1. diamond (carbon), at 9 GPa: PET-MAD-S 1.6 (machine-learned potential) atomic volume 5.5 A^3/atom [lab value: C (Fd-3m) at ambient pressure: volume 5.67 Å³/atom (323 K, diffraction)]
2. Ga3AlAs4 (P3m1, no. 156): PBEsol (remark: doubtful) εs 14.9